Calculated properties

Q: What does r²SCAN+U give for CrF6Mn2 (P42/mnm)?
A: The density ρ is 3.84 g/cm^3.

Q: What does r²SCAN+U give for Br4CrTl2 (Cmce)?
A: The atomic volume is 32.9 Å³ per atom.

Q: What does r²SCAN+U give for CoMoNiO6 (P312)?
A: The maximum on-site magnetic moment is 1.68 Bohr magnetons, the magnetic polarization J is 0.38 T and the energy change from FM to the most stable non-FM ordering is 6 meV per magnetic atom.

Task: estimate the r2SCAN result for PtSc2Sn (P21/m).
Answer: density ρ 8.06 g/cm^3, decomposition energy ΔEd (compound minus competing phases) -16 meV/atom, E_coh 5.29 eV atom⁻¹ and N(EF) 0.19 per eV per atom

Task: estimate the r2SCAN result for LaRuSi (P4/nmm).
Answer: density ρ 6.86 g/cm^3, decomposition energy ΔEd (compound minus competing phases) -32 meV/atom, E_coh 5.81 eV atom⁻¹ and N(EF) 0.73 per eV per atom

Task: estimate the r²SCAN+U result for cubic calcium manganese oxide.
Answer: calculated min. direct gap 1.02 eV
Experimentally, CaMnO3 (Pnma) has an optical gap of 1.55 eV (at room temperature, from the onset of optical conductivity).

Q: What does r²SCAN+rVV10 give for CsRbCr2Cl6 (Cc)?
A: The calculated Eg is 1.08 eV.

Task: estimate the r²SCAN+rVV10 result for Br2FTi (P42/mmc).
Answer: atomic volume 23.2 Å³ per atom

Task: estimate the r²SCAN+rVV10 result for AgCsI3 (I4/mmm).
Answer: atomic volume 39.0 Å³ per atom

Task: estimate the r²SCAN+U result for sodium ferrite (NaFeO2) (I-42d).
Answer: energy of antiparallel relative to parallel spins with identical cell and atomic positions -299.4 meV per magnetic atom, Δ(E_AFM − EFM) per +1% volumetric strain 2.19 meV per magnetic atom, volume change on going from antiparallel to parallel spin order 0.94 % and FM/AFM ratio of local magnetic moment magnitudes 1.03

Q: What does r2SCAN give for Sr2Ca2Bi2O (I4/mmm)?
A: The atomic volume is 28.7 Å³ per atom.

Task: estimate the r2SCAN result for Sr9Ca9Ni2 (R3m).
Answer: density ρ 2.34 g/cm^3, decomposition energy ΔEd (compound minus competing phases) 27 meV/atom, E_coh 2.20 eV atom⁻¹ and N(EF) 0.87 per eV per atom

Q: What does HSEsol give for AgAlSeTe (I212121)?
A: The calculated Eg is 1.99 eV.

Q: What does r²SCAN+U give for Ag3F6V (C2/m)?
A: The calculated min. direct gap is 0.85 eV.

Task: estimate the r2SCAN result for B4MnZr (Pbam).
Answer: E_f -0.70 eV atom⁻¹

Q: What does r²SCAN+rVV10 give for Cu3O4Sr (Cmmm)?
A: The E_f is -1.36 eV atom⁻¹.

Q: What does r2SCAN give for the (100) AlY3 surface (Pm-3m)?
A: The surface energy γ is 1.00 J m⁻².

Task: estimate the r2SCAN result for Y2BeB3 (P6/mmm).
Answer: E_f -0.45 eV atom⁻¹

Q: What does PBE give for TaB (Cmcm)?
A: The density ρ is 14.02 g/cm^3, the E_coh is 8.01 eV atom⁻¹ and the N(EF) is 0.22 per eV per atom.
In experiments on it, the density is 14 g/cm³ (ceramic, bulk density).

Q: What does r²SCAN+rVV10 give for Cs3O5Re (Cmcm)?
A: The bulk modulus B0 is 36 GPa.

Q: What does r2SCAN give for HfWNi2Ir4 (Amm2)?
A: The atomic volume is 14.1 Å³ per atom.

Task: estimate the r²SCAN+rVV10 result for Na2PdSe2 (Cmc21).
Answer: magnetic moment 0.00 μB per atom

Task: estimate the r2SCAN result for U9C3P2S4 (P-3m1).
Answer: atomic volume 20.0 Å³ per atom

Q: What does r2SCAN give for Ca2CrRuO6 (P21/c)?
A: The maximum on-site magnetic moment is 2.17 Bohr magnetons, the magnetic polarization J is 0.00 T and the energy change from FM to the most stable non-FM ordering is -202 meV per magnetic atom.